Computed values

ZnAlPSe (R3m) was studied in HSE06 hybrid DFT, where its theoretical min. direct gap equals 3.138 eV.
CoTiCrSi (F-43m, No. 216) was studied in PBEsol+SOC, where its net magnetization equals 0.2 μ_B/atom.
ZnMnGe (P4/nmm, No. 129) was studied in r2SCAN-L (remark: not the ground state; doubtful: it includes the strain energy of another functional's geometry), where its ΔE<sub>f</sub> equals -0.1 eV atom⁻¹.
VTiGe (I4/mmm, No. 139) was studied in HSEsol, where its theoretical band-gap energy equals 0.0 eV.
NiTe (R-3m) was studied in DFT-LDA, where its mean atomic volume equals 20 Å³ per atom. Experimentally, NiTe (P63/mmc) has a volume of 18.15 Å³/atom (diffraction).
Ca2MgTeO6 (C2/m) was studied in r2SCAN+D3(BJ)-ATM, where its ω<sub>max</sub>(Γ) of the simulation cell equals 773.9 cm⁻¹.
Within r2SCAN meta-GGA, Ba<sub>2</sub>O (P4/nmm, No. 129) is found to have a lowest Γ-point phonon frequency excluding acoustic modes (imaginary reported as negative) of 47.60 cm⁻¹.
Within SevenNet-0 (machine-learned potential), Li2Ca2Br5Cl (P1) is found to have an incompressibility of 18 GPa.
CdK<sub>2</sub>F<sub>6</sub> (Fm-3m, No. 225) was studied in DFT-LDA, where its Hill shear modulus equals 8.37 GPa, its aggregate Young's modulus Y (VRH) equals 23.53 GPa, its elastic stiffness constant C<sub>11</sub> equals 50.18 GPa, its elastic stiffness constant C<sub>12</sub> equals 36.77 GPa, its elastic stiffness constant C<sub>44</sub> equals 9.72 GPa and its Voigt-Reuss-Hill Poisson ratio ν<sub>VRH</sub> equals 0.405.
Within DFT-LDA, AlFe<sub>4</sub>VSi<sub>2</sub> (R-3m, No. 166) (-2.25% biaxial strain in the (10-10) plane, other dimensions held) is found to have a theoretical min. direct gap of 0.278 eV.
ZrPt2S2Te4 (P3m1) (at 1.5 GPa) was studied in vdW-DF3-opt1, where its DOS within ~0.2 eV of E<sub>F</sub> equals 0.385 states/eV per atom.
Ga<sub>2</sub>Fe<sub>2</sub>RhCo<sub>3</sub> (Fmmm, No. 69) was studied in HSE06 hybrid DFT, where its incompressibility equals 154 GPa.
Within PET-OMat-S (machine-learned potential), BiCa (P6<sub>3</sub>/mmc, No. 194) (-1.6% biaxial strain in the (0001) plane) (remark: without LO-TO splitting) is found to have a highest-frequency Γ mode without LO–TO splitting of 178 cm⁻¹.
Within PBEsol+DMFT, V<sub>2</sub>Te (P4/nmm, No. 129) is found to have a maximum PM-phase persistent d-shell moment of 0.335 μB, a largest instantaneous d-shell magnetic moment of 1.948 μB and a quasiparticle mass enhancement factor m*/m<sub>b</sub> of 1.321.
Within r2SCAN meta-GGA, SnTi<sub>2</sub>PbO<sub>6</sub> (Amm2, No. 38) (+2.4% biaxial strain in the (001) plane) (remark: doubtful: two programs disagree under PBEsol) is found to have a lattice parameter c of 8.713 Å.
SnGaKSeS<sub>3</sub> (P1, No. 1) was studied in AM05 (remark: doubtful: it includes the strain energy of another functional's geometry), where its ΔE<sub>f</sub> equals -0.7 eV atom⁻¹.
PdMn<sub>2</sub>Cr (Fm-3m, No. 225) was studied in r2SCAN meta-GGA, where its density ρ equals 7.165 g/cc, its mean nearest-neighbour distance equals 2.723 Å, its a-axis lattice constant equals 6.289 Å and its ⟨d<sub>NN</sub>⟩ (Pd site, 8-fold coordination) equals 2.723 Å.
ordered Cu<sub>2</sub>Sn<sub>0.5</sub>Ge<sub>0.5</sub>S<sub>3</sub> (Cm, No. 8) (+3% biaxial strain in the (100) plane) was studied in r2SCAN meta-GGA, where its mean atomic volume equals 20 Å³ per atom.
Within HISS, Ga<sub>2</sub>CoRh<sub>3</sub> (P2/m, No. 10) is found to have a net magnetization of 0.5 μ_B/atom.
CdBaO<sub>2</sub> (P3<sub>1</sub>21, No. 152) was studied in BEEF-vdW, where its lowest Γ-point phonon frequency excluding acoustic modes (imaginary reported as negative) equals 27.13 cm⁻¹.
Within TASK, ZrBaN<sub>2</sub> (I-42d, No. 122) (remark: doubtful) is found to have a conduction-band effective mass of 0.89 m₀.
Within MACE-MPA-0 (machine-learned potential), ordered LaNiAs<sub>0.5</sub>Sb<sub>0.25</sub>P<sub>0.25</sub> (Imm2, No. 44) is found to have a Hill shear modulus of 41.07 GPa, an aggregate Young's modulus Y (VRH) of 106.7 GPa, an ω<sub>max</sub>(Γ) of the simulation cell of 316.5 cm⁻¹, a Voigt-Reuss-Hill Poisson ratio ν<sub>VRH</sub> of 0.299, a polycrystalline longitudinal sound velocity of 4.473 km s⁻¹ and a speed of sound (shear waves, polycrystal) of 2.394 km s⁻¹.
Within DFT (PBEsol), Ru<sub>5</sub>Nb (Cmmm, No. 65) is found to have a mean atomic volume of 14 Å³ per atom.
CaB<sub>2</sub>HfO<sub>6</sub> (R-3c, No. 167) (-3.6% biaxial strain in the (0001) plane, other dimensions held) was studied in HSE06 hybrid DFT, where its theoretical min. direct gap equals 7.027 eV.